First-principles data

formula  symmetry  theory  result  expt.
Ga2EuSe4  Fddd  r2SCANh  calculated bandgap energy 1.49 eV  -
cubic Laves phase V2Hf  -  r2SCAN meta-GGA  cell volume per atom 16.8 A^3/atom  volume 16.80 Å³/atom (diffraction)
chalcopyrite lithium indium telluride  -  vdW-DF-cx  cell volume per atom 33.2 A^3/atom  -
NdPO4  P21/c  revPBE  elastic modulus C33 124 GPa; elastic modulus C44 47.1 GPa; elastic modulus C66 47.9 GPa  -